Zr5Sn3 (P63/mcm): theory against experiment

### Formation energy
| source | value | notes |
|---|---|---|
| r2SCAN+D3 | -0.665 eV/atom | calculated |
| LDA | -0.637 eV/atom | calculated |
| PBE0 | -0.682 eV/atom | calculated |
| rev-vdW-DF2 | -0.593 eV/atom | calculated |
| PBEsol | -0.635 eV/atom | calculated |
| r²SCAN | -0.633 eV/atom | calculated |
| PBE | -0.566 eV/atom | calculated |
| HSE06 | -0.678 eV/atom | calculated |
| vdW-DF2 | -0.325 eV/atom | calculated |
| revPBE | -0.541 eV/atom | calculated |
| revPBE+D3 | -0.64 eV/atom | calculated |
| r2SCAN+D4 | -0.65 eV/atom | calculated |
| PET-OMATPES (a learned potential that was trained on r2SCAN), at its own relaxed structure and not DFT's | -0.633 eV/atom | calculated |
| vdW-DF3-opt2 | -0.593 eV/atom | calculated |
| expt. | -569.6 kJ/mol, or -0.7379 eV/atom | formation enthalpy, direct synthesis calorimetry |

### Band gap
| source | value | notes |
|---|---|---|
| PW91 | 0.00 eV | calculated |
| BLYP | 0.00 eV | calculated |
| PBE | 0.00 eV | calculated |
| r²SCAN | 0.00 eV | calculated |
| MS2 | 0.00 eV | calculated |
| PBEsol | 0.00 eV | calculated |
| r2SCAN+rVV10 | 0.00 eV | calculated |
| LDA (VWN) | 0.00 eV | calculated |
| LDA | 0.00 eV | calculated |
| expt. | 0 eV | a metal, no gap |

### Lattice constant a
| source | value | notes |
|---|---|---|
| PBE+D3 | 8.447 Å | calculated |
| vdW-DF3-opt2 | 8.481 Å | calculated |
| optB86b-vdW | 8.483 Å | calculated |
| r2SCAN+rVV10 | 8.496 Å | calculated |
| HSE06 | 8.48 Å | calculated |
| r2SCAN0 | 8.487 Å | calculated |
| BEEF-vdW | 8.552 Å | calculated |
| PBE0 | 8.49 Å | calculated |
| r²SCAN | 8.521 Å | calculated |
| r2SCAN+D3 | 8.481 Å | calculated |
| LDA | 8.376 Å | calculated |
| PBE | 8.535 Å | calculated |
| HSEsol | 8.426 Å | calculated |
| PBEsol | 8.438 Å | calculated |
| expt. | 8.46 Å | D8_8 type, single crystal, X-ray diffraction |
| expt. | 8.461 Å | hexagonal Mn5Si3-type, powder XRD Rietveld refinement |
| expt. | 8.461 Å | Mn5Si3 type |

### Lattice constant c
| source | value | notes |
|---|---|---|
| optB88-vdW | 5.79 Å | calculated |
| PBE0 | 5.766 Å | calculated |
| LDA | 5.678 Å | calculated |
| BEEF-vdW | 5.807 Å | calculated |
| PBEsol | 5.727 Å | calculated |
| PBE | 5.802 Å | calculated |
| r2SCAN+rVV10 | 5.773 Å | calculated |
| HSE06 | 5.772 Å | calculated |
| BLYP | 5.895 Å | calculated |
| r2SCAN0 | 5.768 Å | calculated |
| RPBE | 5.847 Å | calculated |
| LAK | 5.887 Å | calculated |
| r²SCAN | 5.8 Å | calculated |
| optB86b-vdW | 5.758 Å | calculated |
| expt. | 5.78 Å | D8_8 type, single crystal, X-ray diffraction |